According to HSE06, CdC6O4N2H2 in P21/c has a computed least direct gap of 4.24 eV. According to r²SCAN, Ir₂La₃O₁₀ in C2/m has a computed least direct gap of 0.34 eV. According to r2SCAN0, YLuO₃ in P6₃/mmc has a computed least direct gap of 5.86 eV, a density of 7.13 g/cm³ and an energy above competing phases of 85 meV/atom. According to r²SCAN, CuPb₃Ge₅O₁₄ in C2/c has a computed least direct gap of 2.01 eV. At the r2SCANh level, Mg4Ti5SnO16 in Cm shows a computed least direct gap of 4.18 eV, a computed band gap with spin-orbit coupling of 4.10 eV, a density of 4.12 g/cm³ and an energy above competing phases of 77 meV/atom. According to PBEsol, double perovskite TaHoSr₂O₆ (remark: 4f levels left out) has a computed least direct gap of 3.94 eV. At the HSE06 level, Cu2HgSnTe2Se2 in C2 shows a computed least direct gap of 0.34 eV and a computed band gap with spin-orbit coupling of 0.21 eV. When LiGaO2 (Pna21) is measured, the band gap is 5.6 eV (powder, optical band gap). At the r2SCAN+rVV10 level, LiGaO2 in Pna21 shows a computed least direct gap of 3.94 eV. At the HSE06 level, YLaTe₃ in Cmcm shows a computed least direct gap of 1.08 eV, a density of 6.00 g/cm³ and an energy above competing phases of 12 meV/atom. According to HSE06, orthorhombic MgKCl₃ has a computed least direct gap of 6.56 eV. At the HSE06 level, MgAg₂SiTe₄ in I4̄ shows a computed least direct gap of 1.78 eV and a computed band gap with spin-orbit coupling of 1.56 eV. At the HSE06 level, AlLuO₃ perovskite shows a computed least direct gap of 7.83 eV and a computed band gap with spin-orbit coupling of 7.80 eV. Experiment gives V2Mg2O7 (triclinic, P-1) a density of 3.1 g/cm³ (observed density). At the HSE06 level, V₂Mg₂O₇ in C2/m shows a computed least direct gap of 4.33 eV, a density of 3.29 g/cm³ and an energy above competing phases of 22 meV/atom. At the HSEsol level, In₂₀Bi₁₁SbSe₄₈ in F222 shows a computed least direct gap of 1.77 eV, a computed band gap with spin-orbit coupling of 1.37 eV, a density of 6.38 g/cm³ and an energy above competing phases of 89 meV/atom. At the HSE06 level, Ag2CuAsO4 in P1 shows a computed least direct gap of 1.67 eV and a computed band gap with spin-orbit coupling of 1.05 eV. According to r2SCANh, AgAuSe in Cmcm has a computed least direct gap of 1.27 eV, a density of 8.88 g/cm³ and an energy above competing phases of 11 meV/atom.